Computed values

According to N12, V4GeSiN2 (P-6m2) has an average volume per atom of 11 A^3/atom.

According to DFT (PBEsol), CaCo3ZnAl (P2/m) has an average volume per atom of 15 A^3/atom.

According to r2SCAN meta-GGA, ordered In0.5Ga0.5Sb (P4/nmm, tetragonal) has an average volume per atom of 26 A^3/atom.

According to HSE06+D3(BJ), MoW2S6 (Cm, monoclinic) (-1.2% biaxial strain in the (001) plane) has an average volume per atom of 16 A^3/atom.

According to PET-OMat-S (machine-learned potential), Nb2PtAl3 (P63/mmc) has an average volume per atom of 16 A^3/atom.

At the DFT (PBEsol) level, CdSr2B2O6 (C2/m, monoclinic) shows an average volume per atom of 12 A^3/atom.

According to PET-OMat-S+D3(BJ) (machine-learned potential), RuLaBa2O6 (R-3, rhombohedral) (+1% uniaxial strain along [0001]) (remark: not the ground state) has an average volume per atom of 16 A^3/atom. Experiment gives unstrained RuLaBa2O6 (P-1) a volume of 15.59 Å³/atom (diffraction).

According to r2SCAN meta-GGA, CuLa2 (P-3m1, trigonal) has an average volume per atom of 30 A^3/atom.

According to HSE06+D3(BJ), CuCl3 (C2/m, monoclinic) (remark: not the ground state) has an average volume per atom of 22 A^3/atom.

At the DFT (PBEsol) level, ZnCu2SiSe2Te2 (Fmm2, orthorhombic) (-1% uniaxial strain along [001]) shows an average volume per atom of 23 A^3/atom.

According to HSE06 hybrid DFT, Pd2NiTi (P4/mmm, tetragonal) has an average volume per atom of 14 A^3/atom.

At the PBEsol+U level, MgZnS2 (P3m1) shows an average volume per atom of 21 A^3/atom.